Simulation summary

With r2SCAN meta-GGA, we obtain for a (110) film of RhAl (slab thickness of about 8 Å) a calculated energy gap of 0.00 eV.
With PBE0@PBE, we obtain for monoclinic Ga2InAl2N5 (space group Cm) a calculated energy gap of 3.41 eV.
Experiment gives LuN (Fm-3m) a band gap of 1.6 eV (rock-salt). Calculations on cubic LuN (space group Fm-3m) with WC yield a calculated energy gap of 0.00 eV.
With HSE06@PBE, we obtain for the (101) surface of KInTe2 (space group I4/mcm) (5.7 Å film) a calculated energy gap of 2.46 eV.
Calculations on orthorhombic ordered Zr0.5Ti0.5S2 (space group Cmmm) with GFN1-xTB (tight binding) (remark: doubtful: it relaxed to a cell whose proportions differ from the given one's by over 8%) yield a calculated energy gap of 0.23 eV.
With DFT (PBEsol), we obtain for L11 PtCu (space group R-3m) a calculated energy gap of 0.00 eV.
With GFN1-xTB (tight binding), we obtain for cubic ordered AgBr0.25Cl0.75 (space group P-43m) a calculated energy gap of 2.64 eV.
Calculations on MgCd2Cl6 (space group P-31m) with PBE0 yield a calculated energy gap of 5.89 eV.
Calculations on a rhombohedral Li2NbBiO6(11-20) slab (space group R-3) (slab thickness = 7.8 Å) with HSE06@PBE yield a calculated energy gap of 2.55 eV.
Calculations on an orthorhombic AgAuS(100) slab (space group Cmcm) (slab thickness = 8.9 Å) with HSE06@PBE yield a calculated energy gap of 1.81 eV.
With DFT (PBEsol), we obtain for a (101) film of CaCo2As2 (about 7 Å thick (on the ordered crystal's own axes)) a calculated energy gap of 0.00 eV.
Experiment gives ZnS (sphalerite, F-43m) a band gap of 3.54 eV (298 K). With r2SCAN meta-GGA, we obtain for rock-salt ZnS (space group Fm-3m) (remark: doubtful: the gap is so narrow that the bands may be crossed or inverted) a calculated energy gap of 0.12 eV.
With HSE06@PBE, we obtain for sinoite (Si2N2O) a calculated energy gap of 6.60 eV.
When CdSe (F-43m) is measured, the band gap is 1.7 eV (sphalerite, 300 K, direct). Calculations on zincblende CdSe (space group F-43m) with PBE0@PBE yield a calculated energy gap of 2.10 eV.
As measured, BN (R3m) has an optical gap of 6.15 eV (film, 1 layer, 4 K, deep-UV reflectance contrast). Calculations on a sheet of rhombohedral BN (layer count 4) with HSE06@PBE yield a calculated energy gap of 5.36 eV.
As measured, bulk HfSiO4 (amorphous) has a band gap of 6.0 eV. With PBE0@PBE, we obtain for a tetragonal HfSiO4(110) slab (space group I41/amd) (slab thickness = 7.0 Å) a calculated energy gap of 6.74 eV.
With HSE06@PBE, we obtain for orthorhombic Mg3Se2S (space group Cmc21) a calculated energy gap of 3.82 eV.
With HSE06@PBE, we obtain for a trigonal ordered CdSe0.5Te0.5(11-20) slab (space group P3m1) (slab thickness = 9.1 Å) a calculated energy gap of 2.10 eV.
With r2SCAN meta-GGA, we obtain for tetragonal SnC3Si12 (space group I-4m2) a calculated energy gap of 0.00 eV.
Experiment gives bulk SiO2 (amorphous, fused silica) a band gap of 9.0 eV (298 K). Calculations on the (110) surface plane of orthorhombic tridymite (SiO2) (space group C2221) (slab thickness = 13.1 Å) with PBE+D3 yield a calculated energy gap of 1.58 eV.
With B3LYP, we obtain for a trigonal ScInAl2N4(11-20) slab (space group P3m1) (slab thickness = 5.0 Å) a calculated energy gap of 2.58 eV.
With PBE0@PBE, we obtain for Sn2S3Se (space group Cm) a calculated energy gap of 2.42 eV.
Calculations on GeSi2O6 (space group C2) with rSCAN yield a calculated energy gap of 5.42 eV.
With LAK, we obtain for a rhombohedral PbHgS2(11-20) slab (space group R3m) (slab thickness = 8.2 Å) a calculated energy gap of 1.83 eV.